HSE predicts that Cd at the Ag position in Ag2GeS3 (#8) (1 in 12) (remark: doubtful: a missing or small moment may come from starting with too little spin, or none) has a computed widest gap near the Fermi level of 1.109 eV and a computed gap between filled and empty levels of 0.000 eV. In the lab, Ag2GeS3 (Cmc21) shows an optical gap of 2.04 eV (extrapolated as for an indirect gap, at an unstated temperature, by diffuse reflectance, on a polycrystalline sample). r2SCAN+D3(BJ) gives a nanosheet of ReWSSe3 (#31) (2 layers) (remark: doubtful: the cells may differ in a second way, such as a distortion that only some of them made, so their differences needn't come from the stated change) a cleavage energy of 0.49 J/m². GGA-PBEsol predicts that the neutral Ru self-interstitial in yttrium ruthenium silicide (YRuSi) (#129) (24-atom cell) has a density of states within about 0.4 eV of the Fermi level of 0.650 states/eV per atom. LDA predicts that a (100) slab of vanadium palladium nickel germanide (VPd2NiGe2) (#11) (12.4 Å film) has a work function of 4.91 eV. DSH predicts that a neutral interstitial H atom in PdCaSeO6 (#149) (27-atom cell) has a computed widest gap near the Fermi level of 3.863 eV, a computed gap between filled and empty levels of 3.863 eV, a net spin moment of the cell of 1 μB and a largest spin moment on one atom of 0.660 μB. LDA gives a sheet of Zr2TiSe6 (P-31m) (2 layers) (remark: doubtful: the gap is so narrow that the bands may be crossed or inverted) a computed smallest direct gap of 0.522 eV. GGA-PBEsol gives the (11-20) surface of MgPb3SnS5 (R3m) (4.0 Å film) an electron affinity of 2.97 eV. PET-OMat-S (machine-learned potential) predicts that scandium rhodium selenide (Sc7Rh2Se2) (#44) has a lowest optical phonon at the zone centre (negative if imaginary) of 77.71 cm⁻¹. r²SCAN predicts that Se substituting for Te in Zr3Te (P4/mmm) (1 in 8) has a substitution energy of -0.22 eV. rev-vdW-DF2 predicts that TeSeO4 (Pmc21) has a hole mass (harmonic mean over directions) of 2.150 m_e and a median energy of the optical transitions of 5.912 eV. HSE predicts that S substituting for Te (site 2 of 5) in WMo3Se3Te5 (P1) (1 in 10) (remark: doubtful: it includes the strain energy of another functional's geometry) has a substitution energy of -0.95 eV. HSE gives a (100) slab of Sr-Zn-Sn compound SrZn2Sn2 (#11) (18.7 Å film) a work function of 3.59 eV.